We ran r2SCAN+D4 on the (11-23) Sb4S3 surface (R-3m) and found that its work function φ is 4.21 eV.

When the (113) W7Ta surface (P4/mmm) is calculated with r2SCAN, the work function φ is 4.47 eV.

We ran PBEsol on the (0001) VMgB4 surface (P6/mmm) and found that its work function φ is 3.57 eV.

When the (01-13) Ga3Fe2Mn4 surface (P-3m1) is calculated with r2SCAN, the work function φ is 4.54 eV.

We ran r2SCAN on the (20-21) surface of LaPd2Al3 (P6/mmm) and found that its work function φ is 3.72 eV.

We ran r2SCAN on the (0001) Pt7Na3B2 surface (R-3m) and found that its work function φ is 3.43 eV.

When the (111) surface of Ti2TaGe2 (P4/mbm) is calculated with r2SCAN, the work function φ is 4.32 eV.

When the (105) surface of RbPb2Sn2 (I4/mmm) is calculated with r2SCAN+rVV10, the work function φ is 3.47 eV.

We ran r2SCAN+rVV10 on the (40-3) Ge3SbTe6 surface (P2_1/m) and found that its work function φ is 4.88 eV.

We ran r2SCAN on the (013) surface of Sc9Ni5Ge8 (Immm) (no spin) and found that its work function φ is 3.81 eV.

When the (211) In3HgIr surface (Pm-3m) is calculated with r2SCAN, the work function φ is 4.09 eV.

When the (211) ZnMg4Ca surface (Pmma) is calculated with PBEsol, the work function φ is 3.65 eV.

We ran r2SCAN on the (10-2) Pd5Se4 surface (P2_1/c) and found that its work function φ is 5.36 eV.

When the (30-32) surface of Mg2Tl (P-62m) is calculated with r2SCAN, the work function φ is 3.73 eV.

When the (001) perovskite NbCaO3 surface is calculated with PBEsol, the work function φ is 2.72 eV.

When the (010) Zn5Cr surface (Cmmm) is calculated with r2SCAN, the work function φ is 4.35 eV.

When the (114) Cu4Er3Ge4 surface (Immm) is calculated with r2SCAN, the work function φ is 4.05 eV.

When the (001) Bi4Y5Te surface (I4/m) is calculated with r2SCAN+rVV10, the work function φ is 3.56 eV.

We ran r2SCAN on the (101) Cr2Ta2C3 surface (C2/m) and found that its work function φ is 3.76 eV.

When the (131) surface of Ta2VC3 (C2/m) is calculated with r2SCAN, the work function φ is 3.78 eV.

When the (0001) CuBa surface (P6_3/mmc) is calculated with r2SCAN+rVV10, the work function φ is 2.58 eV. In experiments on CuBa (P63/mmc), the work function is 2.5 eV.

We ran r2SCAN on the (110) Sn5CaSr2 surface (Cmcm) and found that its work function φ is 3.25 eV.

We ran r2SCAN on the (112) surface of FeSb2O6 (P42/mnm) and found that its work function φ is 4.72 eV.

We ran r2SCAN on the (131) surface of Zr4Ta2C5 (C2/m) and found that its work function φ is 3.43 eV.

When the (117) PdNb2 surface (Fmmm) is calculated with r2SCAN, the work function φ is 3.97 eV.

When the (001) surface of Nd6C3F2 (C2/m) is calculated with r2SCAN, the work function φ is 3.19 eV.

When the (310) Zr3Hf6N surface (Cmc2_1) is calculated with r2SCAN, the work function φ is 3.28 eV.

We ran r2SCAN on the (100) Sc2O surface (Fd-3m) and found that its work function φ is 2.90 eV.

When the (118) Bi2CdBa surface (I4/mmm) is calculated with r2SCAN+rVV10, the work function φ is 3.49 eV.

When the (10-11) surface of Ti4Al2ON (P-3m1) is calculated with r2SCAN, the work function φ is 4.01 eV.

When the (111) CrB-type TaB surface is calculated with r2SCAN, the work function φ is 4.33 eV. As measured, TaB (Cmcm) has a work function of 2.89 eV.

When the (110) surface of NdAlGe (I41md) is calculated with r2SCAN, the work function φ is 3.82 eV.